| formula | space group | system | theory | remark | result | observed |
|---|---|---|---|---|---|---|
| YPd8Ga4 | C2/m | Hg substituting for Ga, 1 in 8 | r²SCAN+rVV10 | - | mean density of states in a window of roughly ±0.4 eV centred on EF 0.383 states/eV per atom | - |
| magnesium selenate | I-4 | vanadium at the Se position, 1 in 8 | TASK | - | net μ_spin per cell 0.987 μB; highest spin moment of any atom 0.261 μB | - |
| MoHf4C3N2 | R-3m | - | r²SCAN | - | cell parameter a 3.220 Å; c 39.08 Å | - |
| Co2AgCu | R-3m | (11-20) surface, 6.5 Å film | HSE06 | - | mean density of states in a window of roughly ±0.2 eV centred on EF 0.230 states/eV per atom; DOS spin polarization near EF 11.46 %; highest spin moment of any atom 2.094 μB | - |
| Sn3MgO4 | - | nanosheet | LDA | - | VBM depth below vacuum 5.21 eV | - |
| Al2Tl4Mg3 | C2/m | - | r²SCAN | - | atomic volume 23.6 A^3/atom | - |
| HgP2 | Pna21 | (100)-oriented surface, 14.7 Å film | HSE06 | - | VBM depth below vacuum 5.12 eV | - |
| SnGa2CdAs4 | I-42m | Pb at the Sn position, 1 in 5 | PET-OMat-S (machine-learned potential) | - | ΔE_sub 0.63 eV | - |
| ordered Mg0.75Zn0.25Ga | P-1 | neutral Zn-on-Ga antisite, 32-atom cell | r²SCAN | - | avg. 1NN radial relaxation around the defect (+ outward, − inward) 0.024 Å; largest displacement of a host atom 0.326 Å | - |
| strontium metaniobate | P21/c | S at the O position (site 5 of 6), 1 in 24 | MS1 | - | calculated largest energy gap near the Fermi level 2.381 eV; calculated gap between the highest occupied and lowest unoccupied levels 2.381 eV | undoped SrNb2O6 (P21/c): band gap = 4.18 eV (powder, UV-vis diffuse reflectance absorption edge) |
| Sc5SeS5 | C2/m | - | PET-OMAD-S (machine-learned potential) | - | K0 81 GPa | - |
| delta-Al3Pd2 | - | (10-10)-oriented surface, 18.2 Å film | v2-sregTM | - | calculated energy band gap 0.00 eV | - |
| InCdTiCl6 | P312 | (11-20) surface, 9.9 Å film | r²SCAN | - | net spin moment 0.11 μB/atom | - |
| Ba2OHI | - | (100)-oriented film, about 12 Å thick (on the ordered crystal's own axes), with Sr for the outermost Ba | HSE06 | - | calculated smallest direct gap 4.245 eV | - |
| ZrTi4NbN6 | P3m1 | neutral Ti vacancy (site 3 of 4), 48-atom cell, from the pure elements | mBEEF | doubtful: it includes the strain energy of another functional's geometry | ΔEf 2.75 eV | - |
| Ga8RhSc2 | Cmmm | neutral vacancy on the Ga sublattice (site 2 of 3), 33-atom cell | r²SCAN+D3(BJ) | - | mean density of states in a window of roughly ±0.4 eV centred on EF 0.318 states/eV per atom | - |
| Sn3Ni2 | P63/mmc | (0001)-oriented surface, 12.4 Å film | r²SCAN | doubtful | mean density of states in a window of roughly ±0.2 eV centred on EF 0.463 states/eV per atom | - |
| V2Ti2HfN5 | I4/mmm | (001)-oriented surface, 10.6 Å film | HSE06 | - | calculated energy band gap 0.00 eV | - |
| SnAg5Mg6 | Immm | - | HSE03 | - | mean density of states in a window of roughly ±0.4 eV centred on EF 0.242 states/eV per atom | - |
| Ti2Al2GeO9 | C2/m | F at the O position (site 1 of 7), 1 in 18 | GGA-PBEsol | - | ΔE_sub 0.49 eV | - |
| TiZr2Pb3O9 | Cm | Bi at the Zr position, 1 in 6 | WC | - | net μ_spin per cell 1 μB; highest spin moment of any atom 0.171 μB | - |
| SnHf2N4 | Cmcm | - | r²SCAN | - | E_f -1.12 eV atom⁻¹ | - |
| TiMnIrZn | - | (110) film, about 8 Å thick, with Ta for the outermost Ti | HISS | - | mean density of states in a window of roughly ±0.2 eV centred on EF 0.179 states/eV per atom; DOS spin polarization near EF 92.19 %; highest spin moment of any atom 4.263 μB | - |
| MoW2Ta | - | (010)-oriented film, about 11 Å thick (on the ordered crystal's own axes) | HSE06 | - | vacuum work function 4.81 eV | - |
| ordered Mo0.75W0.25Se1.5S0.5 | Cm | - | PBEsol+DMFT | - | long-time d-shell moment in the paramagnet (maximum over sites) 0.033 μB; max. instantaneous d moment 1.749 μB | - |
| CaNbO3 | Pnma | (001) surface, 10.9 Å film | BLYP | - | calculated energy band gap 0.00 eV | - |
| SnHf4S3Se7 | P3m1 | P at the Se position (site 1 of 7), 14.3% P | MGGAC | doubtful | net μ_spin per cell 0.102 μB; highest spin moment of any atom 0.031 μB | - |
| cubic perovskite strontium ferrate(IV) | - | Zr at the Sr position, 12.5% Zr | GGA-PBEsol | - | mean density of states in a window of roughly ±0.4 eV centred on EF 0.321 states/eV per atom; net μ_spin per cell 26.29 μB; highest spin moment of any atom 2.665 μB | - |
| ordered Cd0.5Hg0.5S0.25Te0.75 | Pmm2 | neutral Cu at an interstitial site, 32-atom cell | r²SCAN | - | largest displacement of a host atom 0.271 Å | - |
| Al5Cu4Ni | P4/mmm | (101)-oriented surface, 5.8 Å film | r²SCAN | - | average nearest-neighbour interatomic distance 2.465 Å; extent of the slab's atomic coordinates along the surface normal 5.197 Å; minimum atomic pair distance r_min 2.379 Å | - |
| Co3Rh2NiAl6 | Immm | - | HSE06 | - | atomic volume 12.0 A^3/atom | - |
| KEuPdO3 | C2/m | - | HSE06 | doubtful: it includes the strain energy of another functional's geometry | E_f -1.81 eV atom⁻¹ | - |